PBEsol run on rock salt HfC, uniaxial strain ∥ [001]: +1% finished: volume = 12.3 Å³/atom
PBE run on MoCo₃ (P-6m2, hexagonal) finished: density of states within about 0.2 eV of the Fermi level = 1.050 states/eV per atom, mean Fermi velocity = 3.166 10⁵ m/s, spin polarisation near the Fermi level = -40.85 %, largest spin moment on one atom = 1.770 μB
PBE run on YIn₂AlN₄ (Pmm2, orthorhombic) finished: energy of formation = -0.38 eV/atom
MACE-MPA-0 (machine-learned potential) run on CsGeBrI₂ (Cm, monoclinic) finished: energy of formation = -1.10 eV/atom
PBE+D3(BJ) run on ordered Sb₂S₁.₅Se₁.₅ (Pm, monoclinic) finished: mean electron mass = 0.46 m_e
WC run on VFeSb (F-43m, cubic) finished: bulk modulus = 171 GPa
PBE run on Nd5Fe6Bi18 (F-43m) finished: energy of formation = -0.07 eV/atom
PBE run on cubic SrSnO₃ (Pm-3m, cubic) finished: density = 6.066 g/cm³, mean distance to the nearest neighbour = 2.227 Å, lattice constant a = 4.114 Å, mean distance from the Sr site to its 12 nearest neighbours = 2.909 Å; vs expt.: SrSnO3 (orthorhombic, Pnma): density = 6.56 g/cm³ (powder, X-ray density)
PBE run on KLaPt₂Sb₂ (Pmm2, orthorhombic), biaxially strained by -1% in the (001) plane finished: lattice constant a = 4.450 Å, lattice constant b = 4.545 Å, lattice constant c = 7.946 Å, density = 8.387 g/cm³, mean distance to the nearest neighbour = 2.883 Å, shortest distance from K to its first shell of neighbours = 3.450 Å
PBEsol run on ScNbS₄ (P2/m, monoclinic), biaxially strained by +0.75% in the (100) plane finished: calculated band gap = 0.00 eV
PET-MAD-S 1.6 (machine-learned potential) run on Mg₂PBr (P3m1, trigonal) finished: bulk modulus = 51 GPa
LDA run on B1 NaCl finished: mean electronic relative permittivity = 2.674, long-wavelength refractive index (mean over directions) = 1.635, birefringence (extraordinary less ordinary index) = 0.000; vs expt.: electronic permittivity = 2.25 (cubic), refractive index = 1.544 (halite, cubic, at 589 nm)
MACE-MPA-0 (machine-learned potential) run on Nb₂O₅ (Pmmn, orthorhombic) finished: energy of formation = -2.74 eV/atom; vs expt.: Nb2O5 (phase not stated): formation enthalpy = -1903.3 kJ/mol
AM05 run on Ta₃VC₂ (P6₃/mmc, hexagonal) (remark: doubtful) finished: volume = 13.0 Å³/atom
PET-OMat-S (machine-learned potential) run on Cu₂GaAl₂ (P3m1, trigonal) (remark: without LO-TO splitting) finished: top optical phonon = 316 cm-1
PBEsol run on ordered Cd₀.₅Zn₀.₅Se (P3m1, trigonal) finished: volume = 25.1 Å³/atom
r2SCAN run on RuO₂ (Pa-3, cubic) finished: Poisson's ratio (Hill average) = 0.275, longitudinal speed of sound in a polycrystal = 8.261 km/s, transverse speed of sound in a polycrystal = 4.603 km/s, elastic Debye temperature = 722.0 K; vs expt.: RuO2 (P42/mnm): Debye temperature = 569 K (single crystal, calorimetric, T^3 term of specific heat)
optB88-vdW run on MoReS3Se (Pmm2) finished: calculated band gap = 0.00 eV
r2SCAN run on KScF₄ (I-4m2, tetragonal) (remark: doubtful: it includes the strain energy of another functional's geometry) finished: energy of formation = -3.70 eV/atom
PBEsol run on ordered Sr₀.₅Ca₀.₅RuO₃ (Amm2, orthorhombic), uniaxial strain ∥ [001]: +1.6% finished: lattice constant a = 7.269 Å, lattice constant b = 3.172 Å, lattice constant c = 9.972 Å, density = 6.151 g/cm³, mean distance to the nearest neighbour = 2.070 Å, shortest distance from O to its first shell of neighbours = 1.932 Å
EAM (force field) run on NiAl₇ (Cmmm, orthorhombic) finished: bulk modulus = 88 GPa
PET-OMat-S (machine-learned potential) run on CdGeNP (P3m1, trigonal) (remark: without LO-TO splitting) finished: top optical phonon = 685 cm-1
LDA run on AuBr (P4₂/ncm, tetragonal) finished: mean electronic relative permittivity = 6.673, long-wavelength refractive index (mean over directions) = 2.583
PBEsol+D3 run on InGa₂Al₃P₆ (Cm, monoclinic), uniaxial strain ∥ [001]: -0.8% finished: calculated smallest direct gap = 1.607 eV
PBEsol run on PbTi₂SiO₆ (P4/mmm, tetragonal) finished: density = 6.120 g/cm³, mean distance to the nearest neighbour = 2.092 Å, lattice constant a = 5.476 Å, lattice constant c = 3.865 Å, mean distance from the Si site to its 12 nearest neighbours = 2.720 Å
PBEsol run on Ca₂Sn (P6₃/mmc, hexagonal) finished: density = 3.790 g/cm³, mean distance to the nearest neighbour = 3.232 Å, lattice constant a = 5.339 Å, lattice constant c = 7.061 Å, mean distance from the Sn site to its 3 nearest neighbours = 3.082 Å; vs expt.: Ca2Sn (Pnma): density = 3.47 g/cm³ (single crystal, 273 K)
LDA run on Pt8Ge3Si5 (Pm) finished: energy of formation = -0.64 eV/atom
PBE run on FeCo₆Pt₇ (P4/mmm, tetragonal), pressurized to 10 GPa finished: change in volume = -4.096 %
PBEsol run on LiYAgP₂ (Pmmm, orthorhombic), uniaxial strain ∥ [010]: +1% finished: volume = 16.8 Å³/atom
PBEsol run on SrPbGe₂O₆ (P4/mmm, tetragonal), uniaxial strain ∥ [001]: +0.75% finished: mean transverse strain = -0.211 %
EAM (force field) run on Fe₃Co₅ (Pmm2, orthorhombic) (remark: without LO-TO splitting) finished: top optical phonon = 325 cm-1
PBEsol run on WSi2 (Immm), on the lattice of TiSi2 (remark: without LO-TO splitting) finished: top optical phonon = 361 cm-1; vs expt.: WSi2 (I4/mmm): highest zone-centre phonon = 450 cm⁻¹ (film, Raman scattering)